Calculated properties

Q: What does r2SCAN meta-GGA give for In2GaAs3 in Cm?
A: The calculated widest gap near the Fermi level is 0.234 eV and the calculated gap between filled and empty levels is 0.234 eV.

Task: estimate the HSE06@PBE result for a neutral Se monovacancy (site 2 of 3) in ordered BiSbS1.5Se1.5 in Cm (30-atom cell).
Answer: calculated widest gap near the Fermi level 0.907 eV and calculated gap between filled and empty levels 0.907 eV

Task: estimate the DFT (PBE) result for Sb substituting for S in MgPbSSe in R3m (1 in 7).
Answer: calculated widest gap near the Fermi level 0.564 eV and calculated gap between filled and empty levels 0.000 eV

Task: estimate the PBE+D3 result for a neutral N monovacancy (next to 3 Si and 1 Zn) in zinc silicon nitride in P3m1 (36-atom cell).
Answer: calculated widest gap near the Fermi level 0.337 eV and calculated gap between filled and empty levels 0.000 eV

Q: What does DFT-LDA give for a neutral Ag-on-Bi antisite in rhombohedral AgBiSe2 in R-3m (28-atom cell)?
A: The calculated widest gap near the Fermi level is 0.338 eV and the calculated gap between filled and empty levels is 0.000 eV.
In the lab, undoped AgBiSe2 (P-3m1) shows a band gap of 0.6 eV (at an unstated temperature).

Q: What does HSE03 give for Pb incorporated on the Lu sublattice in LuScB2S6 in R-3 (1 in 4)?
A: The calculated widest gap near the Fermi level is 1.961 eV and the largest spin moment on one atom is 0.114 μB.

Q: What does r2SCAN meta-GGA give for Si substituting for As in In2PAs in Pmn21 (1 in 8)?
A: The calculated widest gap near the Fermi level is 0.500 eV and the calculated gap between filled and empty levels is 0.000 eV.

Task: estimate the SCAN result for Si incorporated on the As sublattice (site 1 of 2) in ordered GaP0.25As0.75 in Amm2 (under -1.5% of biaxial strain in the (001) plane, 1 in 12).
Answer: calculated widest gap near the Fermi level 0.999 eV and calculated gap between filled and empty levels 0.000 eV
When GaP0.25As0.75 (alloy, F-43m) is measured, the band gap is 1.72 eV (film, photoluminescence).

Q: What does HSE06 hybrid DFT give for the neutral H interstitial in ordered NaCl0.8Br0.2 in R-3m (30-atom cell)?
A: The calculated widest gap near the Fermi level is 3.118 eV, the calculated gap between filled and empty levels is 3.118 eV, the net spin moment of the cell is 1 μB and the largest spin moment on one atom is 0.333 μB.

Q: What does optB88-vdW give for In2Al2BAs5 in P1?
A: The calculated widest gap near the Fermi level is 0.492 eV and the calculated gap between filled and empty levels is 0.492 eV.

Q: What does DFT (PBE) give for Ba3Ti2SnO9 in Cmm2?
A: The calculated widest gap near the Fermi level is 2.460 eV and the calculated gap between filled and empty levels is 2.460 eV.

Task: estimate the LAK result for ordered W0.75Mo0.25S0.75Se1.25 in P3m1.
Answer: calculated widest gap near the Fermi level 0.641 eV and calculated gap between filled and empty levels 0.641 eV

Task: estimate the DFT (PBE) result for Hg incorporated on the Al sublattice (site 4 of 4) in ordered Ga0.2Al0.8Sb in R3m (1 in 16) (remark: doubtful: the moment doesn't fit the electron count, so bands are partly filled on this k-mesh).
Answer: calculated widest gap near the Fermi level 0.201 eV and calculated gap between filled and empty levels 0.000 eV
Experiment gives Ga0.2Al0.8Sb (alloy, F-43m) a band gap of 1.49 eV (300 K, cast ingot, p-type 8.6e17 to 2.8e18 cm-3, optical).

Task: estimate the DFT-LDA result for a neutral Ge monovacancy (site 1 of 2) in 4H-germanium carbide (under -2% of biaxial strain in the (0001) plane, 32-atom cell).
Answer: calculated widest gap near the Fermi level 1.135 eV and calculated gap between filled and empty levels 0.000 eV

Q: What does r2SCAN+D4 give for Bi incorporated on the Sb sublattice in LiCaSb in P4/nmm (under +1% of biaxial strain in the (001) plane (on the ordered crystal's own axes), 1 in 8)?
A: The calculated widest gap near the Fermi level is 1.095 eV and the calculated gap between filled and empty levels is 1.095 eV.

Q: What does PBE+D3(BJ) give for a neutral S monovacancy (site 2 of 6) in CdZn5S6 in P3m1 (48-atom cell)?
A: The calculated widest gap near the Fermi level is 1.502 eV and the calculated gap between filled and empty levels is 1.502 eV.

Task: estimate the r2SCAN0 result for neutral antisite Al on the Ga sublattice (next to 4 As) in ordered Ga0.4Al0.6As0.6Sb0.4 in P1 (30-atom cell).
Answer: calculated widest gap near the Fermi level 2.122 eV and calculated gap between filled and empty levels 2.122 eV

Q: What does HSE06@PBE give for monoclinic aluminium niobate?
A: The calculated widest gap near the Fermi level is 5.540 eV and the calculated gap between filled and empty levels is 5.540 eV.

Task: estimate the PBE0 result for the neutral O interstitial in 3R graphite (carbon) (32-atom cell) (remark: doubtful).
Answer: calculated widest gap near the Fermi level 1.399 eV
When undoped C (phase not stated) is measured, the band gap is 5.5 eV (293 K, insulating carbon).

Q: What does rSCAN give for a neutral N monovacancy (site 1 of 4) in ordered Ge1.5Si1.5N4 in C2 (28-atom cell)?
A: The calculated widest gap near the Fermi level is 0.772 eV and the calculated gap between filled and empty levels is 0.287 eV.

Task: estimate the DFT-LDA result for ordered Hf0.5Zr0.5O2 in I-4m2.
Answer: calculated widest gap near the Fermi level 4.062 eV and calculated gap between filled and empty levels 4.062 eV

Task: estimate the HSE06 hybrid DFT result for Mg2Zn3O5 in Imm2.
Answer: calculated widest gap near the Fermi level 3.134 eV and calculated gap between filled and empty levels 3.134 eV
In experiments on Zn0.6Mg0.4O (alloy, wurtzite, P63mc), the optical gap is 4.35 eV (film, 298 K, direct-gap plot, excitonic edge, barrier layer, optical transmittance).

Task: estimate the DFT (PBEsol) result for Sn incorporated on the Al sublattice (site 2 of 3) in ordered Ga0.5Al1.5O3 in R3 (8.33% Sn).
Answer: calculated widest gap near the Fermi level 3.211 eV and calculated gap between filled and empty levels 0.000 eV
In experiments on Ga0.5Al1.5O3 (alloy, R-3c), the band gap is 7.88 eV (film, XPS energy-loss onset).

Q: What does HSE06@PBE give for a two-dimensional (2D) nanosheet of gallium(II) selenide?
A: The calculated widest gap near the Fermi level is 2.583 eV and the calculated gap between filled and empty levels is 2.583 eV.